DFT results

Y₂CrO₄ (Immm) by r²SCAN+U -> magnetic moment 0.00 μ_B/atom
TiTaFe3Al (P63mc) by DFT (r2SCAN) -> magnetic moment 0.70 μ_B/atom
Tl₂O₃ (Fdd2), non-spin-polarized by DFT (r2SCAN) -> E_f -0.70 eV per atom [measured: Tl2O3 (Ia-3): formation enthalpy = -390.6 kJ/mol (298 K)]
CsSm2CuSe4 (Cmcm) by DFT (r2SCAN) -> V/N 28.5 A^3/atom [measured: volume = 27.88 Å³/atom (diffraction)]